crystal, space group, case, method, remark, top zone-centre optical mode [cm^-1], expt.
AlYIn2N4, Cm, -, PBE, without LO-TO splitting, 620, -
WCu, P4/mmm, -3% biaxial strain in the (001) plane, rev-vdW-DF2, without LO-TO splitting, 233, -
MgAgZnPb, F-43m, -, SevenNet-l3i5 (machine-learned potential), without LO-TO splitting, 132, -
Pb2SeTe, R-3m, under biaxial strain of -0.5% in the (0001) plane, PBE, without LO-TO splitting, 119, -
β-PtO2, -, under biaxial strain of -2.4% in the (001) plane, r2SCAN, without LO-TO splitting, 756, "unstrained PtO2 (α, P-3m1): highest zone-centre phonon 560 cm⁻¹ (Eg, highest of Raman-active modes only, Raman scattering)"
Zn2AsBr, P3m1, -, LDA, without LO-TO splitting, 283, -
KTaO3, Pm-3m, "-3% biaxial strain in the (001) plane, other dimensions held", PBEsol, without LO-TO splitting, 654, "unstrained KTaO3 (Pm-3m): highest zone-centre phonon 543 cm⁻¹ (powder, 300 K, infrared reflectivity)"
rock-salt CrN, Fm-3m, -, PET-OMat-S (machine-learned potential), not the ground state; without LO-TO splitting, 188, "CrN (Fm-3m): highest zone-centre phonon 403 cm⁻¹ (film, 300 K, far-infrared ellipsometry)"
CoRu, Pm-3m, -, SevenNet-l3i5 (machine-learned potential), without LO-TO splitting, 175, -
Mn2CdGeO6, P-3m1, -, PET-OMat-S (machine-learned potential), doubtful: it relaxed to a cell whose proportions differ from the given one's by over 8%; without LO-TO splitting, 736, -
TiGe, F-43m, -, PBEsol, without LO-TO splitting, 254, -
ZnCdMgO3, P3m1, -, PBEsol, without LO-TO splitting, 525, -
MgGeO2, P3m1, -, PET-OMat-S (machine-learned potential), without LO-TO splitting, 629, -
ZnCd2S2Se, P3m1, -, Stillinger-Weber (force field), without LO-TO splitting, 439, -
WTaC2, P-3m1, -, r2SCAN, without LO-TO splitting, 658, -
GeSe, -, "two-dimensional crystal, at the lattice parameters of SnSe", MACE-MPA-0 (machine-learned potential), without LO-TO splitting, 236, -
rutile TiO2, P42/mnm, under biaxial strain of -0.75% in the (001) plane, GFN1-xTB (tight binding), without LO-TO splitting, 684, "unstrained TiO2 (rutile, P42/mnm): highest zone-centre phonon 826 cm⁻¹ (Raman)"
Ti6SeS5, P-6m2, -, PET-OMat-S (machine-learned potential), without LO-TO splitting, 374, -
GaScY2N4, P2/m, at the lattice parameters of Y2ScInN4, PBEsol, without LO-TO splitting, 570, -
scheelite-type CaSeO4, -, -, PBEsol, without LO-TO splitting, 836, -
ZrTi2VSi4, Pmmm, -, PET-OMat-S (machine-learned potential), without LO-TO splitting, 399, -
zinc-blende ZnS, F-43m, -, PBE, without LO-TO splitting, 260, "highest zone-centre phonon 278 cm⁻¹ (at 16 K, by Raman scattering)"
rhombohedral GeTe, -, under biaxial strain of +1.6% in the (11-20) plane, PBEsol, without LO-TO splitting, 130, "unstrained GeTe (rhombohedral, R3m): highest zone-centre phonon 122 cm⁻¹ (A1 mode, Raman)"
Hg3Ba, Pm-3m, -, r2SCAN, without LO-TO splitting, 84, -
BAl5As6, Pmm2, -, GFN1-xTB (tight binding), without LO-TO splitting, 556, -
GeSnSe4, Imma, -, PBEsol, without LO-TO splitting, 238, -
spinel Cr2ZnO4, -, under biaxial strain of -2.4% in the (001) plane, rigid-ion Morse (force field), not the ground state; without LO-TO splitting, 872, "unstrained Cr2ZnO4 (cubic spinel, Fd-3m): highest zone-centre phonon 688 cm⁻¹ (single crystal, 300 K, Raman scattering)"
double perovskite NbScBa2O6, -, -, PBE, without LO-TO splitting, 762, -
wurtzite GaAs, -, -, LDA, without LO-TO splitting, 275, "GaAs (P63mc): highest zone-centre phonon 267 cm⁻¹ (nanostructure, Raman scattering at room temperature)"
Zn2Mg2SeTe3, Pmm2, -, PBE, without LO-TO splitting, 277, -
In3SbP2, I-4m2, under biaxial strain of -1% in the (110) plane, r2SCAN, without LO-TO splitting, 305, "In3SbP2 (alloy, F-43m): highest zone-centre phonon 295 cm⁻¹ (film, room-temperature Raman scattering)"
TiAl, P-6m2, -, PBE, without LO-TO splitting, 336, -